DFT results

SrInAlTe4 (space group P4/nbm), on the lattice of BaInAlTe4
functional: r²SCANh+SOC
theoretical smallest direct gap: 1.657 eV

BeCdO$_{2}$ (space group I-42d), at 6 GPa
functional: r2SCAN
lattice constant a: 4.637 Å
lattice constant c: 7.410 Å
density: 6.397 g/cm³
mean distance to the nearest neighbour: 1.779 Å
shortest distance from O to its first shell of neighbours: 1.638 Å
longest distance from O to its first shell of neighbours: 1.638 Å

Zr$_{2}$Ti$_{2}$AsSb (space group I4mm)
functional: r2SCAN
volume: 19.1 Å³ per atom

NaLiAg2HfS4 (space group P-42m), +2% biaxial strain in the (001) plane
functional: HSE06
theoretical band gap: 2.79 eV

D03 Fe3Ga (space group Fm-3m)
functional: HSE06
lowest optical phonon at the zone centre (negative if imaginary): 151.9 cm⁻¹

Ag3Cu (space group P4/mmm)
functional: r2SCAN
remark: doubtful
mean Fermi velocity: 10.50 10⁵ m/s

hexagonal-diamond Ge (space group P63/mmc)
functional: Tersoff (force field)
volume: 22.6 Å³ per atom
experiment: Ge (Fd-3m): volume 22.64 Å³/atom (298 K, diffraction)

Sc3ZrSb2 (space group P-4m2)
functional: PBEsol
volume: 22.4 Å³ per atom

NiCuAl$_{2}$ (space group P4/mmm), on the lattice of NiPtAl2
functional: SCAN
density of states within about 0.2 eV of the Fermi level: 0.239 states/eV per atom
mean Fermi velocity: 9.460 10⁵ m/s
largest spin moment on one atom: 0.000 μB

wurtzite aluminum arsenide
functional: PBEsol
theoretical band gap: 1.61 eV
experiment: AlAs (cubic, F-43m): band gap 2.16 eV (indirect)

LuScTe$_{2}$BrCl (space group Pmm2), -3% biaxial strain in the (001) plane
functional: r²SCAN+D3(BJ)
lowest optical phonon at the zone centre (negative if imaginary): 44.73 cm⁻¹

lithium zinc phosphate (LiZnPO$_{4}$) (space group I-4)
functional: PBEsol
remark: without LO-TO splitting
top optical phonon: 1005 cm⁻¹

W$_{2}$Ru$_{3}$PtNi$_{2}$ (space group Fmmm)
functional: r2SCAN
volume: 13.5 Å³ per atom

Mg$_{2}$AgAlS$_{4}$ (space group I-42m)
functional: PBEsol
lattice constant a: 5.660 Å
lattice constant c: 10.78 Å
density: 2.997 g/cm³
mean distance to the nearest neighbour: 2.338 Å

SrCaP (space group P2/m)
functional: r²SCAN+D3(BJ)
density of states within about 0.4 eV of the Fermi level: 0.456 states/eV per atom
highest zone-centre vibration of the computed cell: 288.6 cm⁻¹
energy of mixing from Sr2P and Ca2P in the R-3m structure: 2.935 meV/atom

BaMgPt$_{2}$In (space group I-4m2)
functional: r2SCAN
energy of formation: -0.83 eV per atom